First-principles data

Crystal  Symmetry  Case  Theory  Remark  Result  measured
GaAl3BSb5  #160  -  DFT (PBEsol)  -  N(E) within ~0.2 eV of E_F 0.035 states/eV per atom  -
cobalt palladium germanide Co3Pd2Ge3  #156  -  AM05  doubtful: it includes the strain energy of another functional's geometry  ΔE_f -0.08 eV/atom  -
MnB  I41/amd  -  r2SCAN+rVV10  -  mean atomic volume 8.3 Å^3/atom  MnB (Pnma): volume 8.58 Å³/atom (diffraction)
A15 V3Sn  -  biaxially strained by -1% in the (111) plane  r2SCAN+SOC  -  mean atomic volume 15.0 Å^3/atom  unstrained V3Sn (Pm-3n): volume 15.23 Å³/atom (diffraction)
TiTaNiGa5  P4/mmm  -  HSE06 hybrid DFT  doubtful  ΔE_f -0.24 eV/atom  -
zirconium niobium vanadium nitride ZrNb2VN4  #10  ferromagnetic (100) sheets with alternating magnetization  DFT (PBEsol)  -  net magnetic moment μ 0.00 μ_B/atom  -
calcium zinc oxide CaZn2O3  #71  -  rigid-ion Morse (force field)  -  mean atomic volume 11.1 Å^3/atom  -
Xe  #69  -  rVV10  -  mean atomic volume 59.8 Å^3/atom  -
scandium bismuth telluride Sc5BiTe4  #71  -  BLYP  -  mean atomic volume 27.6 Å^3/atom  -
silver copper indium sulfide Ag2CuInS4  #121  -  HSE06 hybrid DFT  -  calculated bandgap energy 0.00 eV  -
Sb3AlN2As2  #156  -  r2SCAN+SOC  -  mean atomic volume 23.5 Å^3/atom  -
Ba2OTe  #129  biaxially strained by -2% in the (001) plane  GAM  -  directionally averaged hole effective mass (harmonic mean) 0.503 m₀; median photon energy hν for optical transitions 4.972 eV; strain energy E_s 8.478 meV/atom; half-trace of the in-plane stress tensor (compression negative) -1.934 GPa  -
LiLa2CuO2S2  #115  -  HSE06 hybrid DFT  -  calculated bandgap energy 3.40 eV  -
Hf-W-Mn compound HfWMn4  #216  ε_[111] = +4.5%, uniaxial  DFT (PBEsol)  -  mean atomic volume 12.9 Å^3/atom  -
TiCoCuAl  F-43m  -  RPA@PBEsol  doubtful: it includes the strain energy of another functional's geometry  ΔE_f -0.38 eV/atom  -
Sr-Pt-Cu compound Sr2PtCu  #194  biaxially strained by -3% in the (0001) plane  r2SCAN+SOC  -  N(E) within ~0.2 eV of E_F 0.700 states/eV per atom; strain energy E_s 19.96 meV/atom; half-trace of the in-plane stress tensor (compression negative) -3.419 GPa  -
CdHg2ZnTe4  I-4  +1.6% biaxial strain in the (001) plane, other dimensions held  SevenNet-l3i5 (machine-learned potential)  -  strain energy E_s 4.115 meV/atom; half-trace of the in-plane stress tensor (compression negative) 1.145 GPa  -
scandium indium aluminum nitride ScIn2AlN4  #123  -  SevenNet-l3i5 (machine-learned potential)  -  G_H 97.15 GPa; VRH Young's modulus 248.4 GPa; C11 302.9 GPa; C12 129.0 GPa; C13 130.0 GPa; C33 300.2 GPa  -
Al-Ga compound AlGa  #166  biaxially strained by -0.5% in the (0001) plane  r2SCAN meta-GGA  doubtful: the k-mesh, or the interpolation on it, may be too coarse; without LO-TO splitting  highest Γ-point phonon frequency 272 1/cm  -
GaAl3P3Bi  #160  -  DFT-LDA  -  C33 143.4 GPa; C44 37.25 GPa; Poisson's ratio (Hill) 0.263; polycrystalline P-wave velocity 5.565 km s⁻¹; speed of sound (shear waves, polycrystal) 3.158 km s⁻¹; Θ_D (elastic) 371.6 K  -
MgFePd6  Cmcm  -  EAM (force field)  -  bulk elastic modulus 169 GPa  -
Ba4Ga6O12S  #217  -  mTASK  -  calculated direct gap E_g,dir 4.665 eV  -
C8H32B6CrO2  P21/c  at 3 GPa  r2SCAN meta-GGA  not the ground state; doubtful: the run may have ended in a false, metastable or unconverged electronic or spin state  directionally averaged hole effective mass (harmonic mean) 8.982 m₀; largest single-site spin moment (m_max) 1.979 Bohr magnetons  -
indium aluminum antimonide In2AlSb3  #139  -  HISS+SOC  -  calculated bandgap energy 0.00 eV  -
LaY2Co2B2O3  I4/mmm  -0.5% biaxial strain in the (001) plane  DFT (PBEsol)  -  N(E) within ~0.2 eV of E_F 0.361 states/eV per atom; strain energy E_s 0.766 meV/atom; half-trace of the in-plane stress tensor (compression negative) -1.886 GPa  -
mercury zinc sulfide Hg3Zn2S5  #119  ε_[001] = +1%, uniaxial  HSE06 hybrid DFT  -  unit-cell edge length a 4.006 Å; c 29.26 Å; D_calc 6.317 g/cm3; average nearest-neighbour interatomic distance 2.447 Å; shortest S–X distance (X in the first shell) 2.375 Å; largest S–ligand distance in the first coordination shell 2.556 Å  -
Ta2Sn2S7Se  #156  under 2 GPa pressure  r2SCAN+D3(BJ)  -  N(E) within ~0.4 eV of E_F 0.288 states/eV per atom  -
cobalt nickel germanide CoNi3Ge2  #156  fixed PtNi3Ge2 cell  DFT (PBEsol)  -  net magnetic moment μ 0.04 μ_B/atom  -
Mo-Au compound MoAu3  #166  -  HSE06 hybrid DFT  doubtful  N(E) within ~0.2 eV of E_F 0.559 states/eV per atom  -
MgZn3C4N8  #166  -  PET-MAD-S 1.6 (machine-learned potential)  -  mean atomic volume 10.6 Å^3/atom  -
delafossite CuGaO2  #166  ε_[11-20] = -0.75%, uniaxial  AM05  -  average electron effective mass 0.45 m₀  -
NiAlPb  F-43m  -  MACE-MPA-0 (machine-learned potential)  -  bulk elastic modulus 72 GPa  -